Volume, by material and method

### C6H12Cl2GeSe2 (Cmc21)
| source | value | notes |
|---|---|---|
| r²SCAN+rVV10 | 11.83 Å³/atom | calculated |
| lab | 12.11 Å³/atom | 120 K, diffraction |

### C5H5O2N3 (P21/m)
| source | value | notes |
|---|---|---|
| r²SCAN+rVV10 | 9.14 Å³/atom | calculated |
| lab | 9.69 Å³/atom | 150 K, diffraction |

### Ba5Gd8Zn4O21 (I4/m)
| source | value | notes |
|---|---|---|
| DFT (r2SCAN) | 14.65 Å³/atom | calculated |
| lab | 14.70 Å³/atom | diffraction |

### Pt3Tl2 (P63/mmc)
| source | value | notes |
|---|---|---|
| DFT (r2SCAN) | 19.64 Å³/atom | calculated |
| r²SCAN+rVV10 | 19.3 Å³/atom | calculated |
| lab | 19.11 Å³/atom | diffraction |

### UMoC2 (Pnma)
| source | value | notes |
|---|---|---|
| DFT (PBEsol) | 12.18 Å³/atom | calculated |
| MACE-MPA-0 (machine-learned potential) | 12.63 Å³/atom | calculated |
| PET-OMat-S (machine-learned potential) | 12.5 Å³/atom | calculated |
| DFT (r2SCAN) | 12.68 Å³/atom | calculated |
| DFT (PBE) | 12.53 Å³/atom | calculated |
| r²SCAN+D3(BJ)-ATM | 12.41 Å³/atom | calculated |
| lab | 12.54 Å³/atom | diffraction |

### Ca3Al2Si2 (Immm)
| source | value | notes |
|---|---|---|
| MACE-MPA-0 (machine-learned potential) | 24.35 Å³/atom | calculated |
| DFT (PBEsol) | 23.78 Å³/atom | calculated |
| DFT (r2SCAN) | 24.48 Å³/atom | calculated |
| r²SCAN+rVV10 | 24.28 Å³/atom | calculated |
| PET-OMat-S (machine-learned potential) | 24.63 Å³/atom | calculated |
| CHGNet 0.3.0 (machine-learned potential) | 24.29 Å³/atom | calculated |
| lab | 23.85 Å³/atom | diffraction |

### EuBS3O12 (C2/c)
| source | value | notes |
|---|---|---|
| DFT (r2SCAN) | 12.84 Å³/atom | calculated |
| lab | 12.65 Å³/atom | 300 K, diffraction |

### Tl4CdV5O15Cl (P4)
| source | value | notes |
|---|---|---|
| DFT (r2SCAN) | 17.59 Å³/atom | calculated |
| lab | 17.40 Å³/atom | diffraction |